Computed values

With AMSET without the carriers' screening of phonons (r²SCAN's bands fitted to HSE06's, with spin-orbit coupling), we obtain for rhombohedral Bi2Te3 [R-3m] an AMSET thermopower at n = 10¹⁹ cm⁻³ and T = 900 K of -74 μV/K, a polar optical phonon scattering rate of electrons in the pure crystal at 900 K of 93.6 per ps, a fraction of electron scattering due to polar phonons in the pure crystal at 900 K of 84 % and an AMSET n-type conductivity at 900 K for n = 10¹⁹ cm⁻³ of 491 S/cm.
With r²SCAN+U, we obtain for CsGdCoO3 [Cmcm] (remark: the magnetic order is undecided) a total magnetic moment per atom of 0.7 μ_B/atom.
With r²SCAN, we obtain for orthorhombic BIT [#41] a theoretical band gap of 2.9 eV. Measurements on it find a band gap of 3.33 eV (orthorhombic layered perovskite (Aurivillius), powder, UV-vis diffuse reflectance spectroscopy).
With HSE06, with r²SCAN's spin-orbit correction and a shift set by hand, we obtain for Mg<sub>2</sub>In<sub>2</sub>Se<sub>5</sub> [#164] (wavelength: 670, thickness: 2000, diameter: 20, bias: 3, gap: HSE06, bands: semilocal, shift: 0.52) (remark: with an input set by hand) a theoretical absorber energy bandgap (E<sub>g</sub>) in the photodiode of 1.84 eV.
Calculations on the (100) surface of Y<sub>3</sub>BeGe<sub>2</sub> [#62] with r²SCAN+rVV10 yield a specific surface energy of 1.4 J m-2.
Calculations on VCu [#129] with r²SCAN yield a principal plasma energy ratio ħω_p,mid/ħω_p,max of 1, an α<sub>sol</sub> (flat surface) of 40 %, a luminous transmittance in daylight (10 nm film) of 15 %, a plasmonic figure of merit −ε′/ε″ at 633 nm of 0.00, a reflectance (633 nm) of 60 % and a reflectance difference between polarizations at 633 nm of 2 points.
Calculations on Fe<sub>3</sub>Co<sub>2</sub> [#166] with r²SCAN yield a total magnetic moment per atom of 2.4 μ_B/atom.
With HSE, we obtain for Ba<sub>5</sub>In<sub>4</sub>Te<sub>4</sub>S<sub>7</sub> [#44] an average volume per atom of 32 Å³ per atom. Measurements on it find a volume of 31.43 Å³/atom (293 K, diffraction).
Calculations on LaBO3 [Pnma] with r²SCAN's bands fitted to HSE06's (with spin-orbit coupling) yield a band gap used in the calculation (HSE06 with spin-orbit coupling) of 6.67 eV.
With HSE06, of the electrons alone, at long wavelengths, we obtain for Sr<sub>5</sub>W<sub>3</sub>O<sub>14</sub> [#9] a linear birefringence of 0.014 and an index of refraction of 1.959.
Calculations on AgCdGaTe<sub>3</sub> [#9] with r²SCAN+rVV10 yield a total magnetic moment per atom of 0.0 μ_B/atom.
With r²SCAN, we obtain for InGeCl<sub>3</sub> [#161] a K<sub>0</sub> of 6 GPa.